First-principles data

Stillinger-Weber (force field) predicts that Cd4ZnS5 (I-4m2) has a volume of 23.7 Å3/atom.

r2SCAN gives CsRbOsO2F4 (Cm) (+3% biaxial strain in the (001) plane) a computed minimum vertical band gap of 1.686 eV.

r2SCAN gives Ga2GeO4 (Ama2) a formation enthalpy of -1.76 eV per atom.

PBEsol predicts that AlAs2In3Sb2 (P3m1) (+2% strain along the [0001] axis, no transverse cell relaxation) has a frequency of the lowest Γ-point optical mode (negative values denote imaginary frequencies) of 28.32 cm^-1.

r2SCAN predicts that Mg3ZnO4 (P-6m2) (+2% uniaxial strain along [11-20]) has an E_strain of 1.315 meV atom⁻¹ and a uniaxial tensile stress (negative in compression) of 1.910 GPa.

r2SCAN gives Sc2Se3 (Pnma) (+1.5% (001) biaxial strain) a frequency of the lowest Γ-point optical mode (negative values denote imaginary frequencies) of 56.82 cm^-1.

PBEsol predicts that CuLaSi2 (R-3m) has an elastic stiffness coefficient c13 of 66.08 GPa, an elastic stiffness coefficient c33 of 165.5 GPa, an elastic stiffness coefficient c44 of 76.15 GPa, a Drude plasma energy ħω_p averaged over directions of 3.691 eV, an intraband plasma frequency ωp (E ∥ ab) of 4.010 eV and a c-axis Drude plasma frequency of 2.952 eV.

TM gives Cs2TaOCl5 (I4mm) a directionally averaged hole effective mass (harmonic mean) of 1.695 m_e.

mBJ gives Cd2PbS3 (Imm2) (under uniaxial strain of +3% in the [001] direction) a computed minimum vertical band gap of 2.858 eV.

HISS gives Au5Pt (Cmmm) a frequency of the lowest Γ-point optical mode (negative values denote imaginary frequencies) of 70.08 cm^-1.

HSE12s gives S5SeSnZr2 (P3m1) (P = 1 GPa) a computed minimum vertical band gap of 1.895 eV.

PBEsol gives AlCuNi2 (Fm-3m) a frequency of the lowest Γ-point optical mode (negative values denote imaginary frequencies) of 193.7 cm^-1.

MACE-MPA-0 (machine-learned potential) predicts that Cu6InSn (P-6m2) has a frequency of the lowest Γ-point optical mode (negative values denote imaginary frequencies) of 73.84 cm^-1.

MS-B86bl predicts that A15 Fe has a volume of 11.8 Å3/atom. Experimentally, Fe (Im-3m) has a volume of 11.84 Å³/atom (diffraction).

r2SCAN predicts that KMgP (P4/nmm) has a formation enthalpy of -0.81 eV per atom.

PET-OMat-S (machine-learned potential) gives GaAlAsSb (Pmm2) (at 3 GPa) a Tr(κL)/3 at room temperature of 29.37 W/mK and a directionally averaged lattice thermal conductivity at room temperature without isotope scattering of 29.83 W/mK.

PET-OMAD-S (machine-learned potential) predicts that ordered Zn0.5Hg0.5S (Pmn21) (+1.5% (001) biaxial strain) (remark: without LO-TO splitting) has a highest optical phonon frequency at Γ of 316 cm^-1.

vdW-DF-C09 predicts that C2CsKPd (P3m1) has an effective mass of electrons of 0.49 m_e.

HISS gives InSnTi6 (P-6m2) a density of states within about 0.2 eV of the Fermi energy of 0.483 states/eV per atom.

r2SCAN gives AgAl3Ti2 (P3m1) a density of states within about 0.2 eV of the Fermi energy of 0.650 states/eV per atom, a Drude plasma energy ħω_p averaged over directions of 3.999 eV, an intraband plasma frequency ωp (E ∥ ab) of 4.438 eV, a c-axis Drude plasma frequency of 2.932 eV, a ρ × λ (directional average) of 12.97 10⁻¹⁶ Ω m² and a product of resistivity and electron mean free path in the ab plane of 11.11 10⁻¹⁶ Ω m².

PBEsol predicts that IrLiSSe (R3m) has a formation enthalpy of -0.52 eV per atom.

rVV10 gives Se8Sn3Ti (P2/m) (+3.6% strain along the [100] axis, no transverse cell relaxation) a density of states within about 0.4 eV of the Fermi energy of 0.378 states/eV per atom, an E_strain of 9.206 meV atom⁻¹ and a uniaxial tensile stress (negative in compression) of 3.040 GPa.

r2SCAN predicts that CaGaRh2Si (I4mm) (P = 10 GPa) has a cell length a of 4.063 Å, a lattice parameter c of 9.781 Å, a crystal density of 7.070 g cm⁻³, an average nearest-neighbor distance of 2.490 Å, a shortest Rh nearest-neighbour distance of 2.306 Å and a first-shell Rh bond distance (max.) of 2.434 Å.

PBEsol gives Ru5Si4Ta (P4/mmm) (-1.5% (110) biaxial strain) a density of states within about 0.2 eV of the Fermi energy of 0.341 states/eV per atom and a ⟨σ∥⟩ (tension positive) of -6.612 GPa.

HSEsol predicts that Ru5Ge (P2/m) has a density of states within about 0.4 eV of the Fermi energy of 0.734 states/eV per atom.

r2SCAN gives H6LaNaRu (F-43m) (shear strain of +6.75% between the [001] and [110] directions) (remark: without LO-TO splitting) a highest optical phonon frequency at Γ of 1831 cm^-1.

SCAN gives AsFrNa2S4 (I-42m) (ε_biax = +2.25% in the (100) plane, all other strains zero) an E_strain of 4.229 meV atom⁻¹ and a ⟨σ∥⟩ (tension positive) of 1.016 GPa.

RPA@r2SCAN predicts that AlPtS2 (R-3m) has a formation enthalpy of -0.73 eV per atom.

r2SCAN+D3(BJ)-ATM predicts that Al2GaIn2P5 (R3m) (remark: doubtful) has an effective mass of electrons of 0.17 m_e.

r2SCAN+SOC gives C5Ta6 (C2/m) (-1% (001) biaxial strain) a volume of 11.8 Å3/atom.

r2SCAN predicts that Ag2Cu2Te4Ti (I-42m) (-1.5% (001) biaxial strain) has an E_strain of 2.346 meV atom⁻¹ and a ⟨σ∥⟩ (tension positive) of -0.958 GPa.

r2SCAN+SOC predicts that Nb2RuZn (P4/mmm) has a density of states within about 0.4 eV of the Fermi energy of 0.727 states/eV per atom.